x-Ca2SiO4 (P21/c): calculated and measured properties

Volume
- calculated, r2SCAN: 14.18 Å³/atom
- expt.: 14.02 Å³/atom (298 K, diffraction)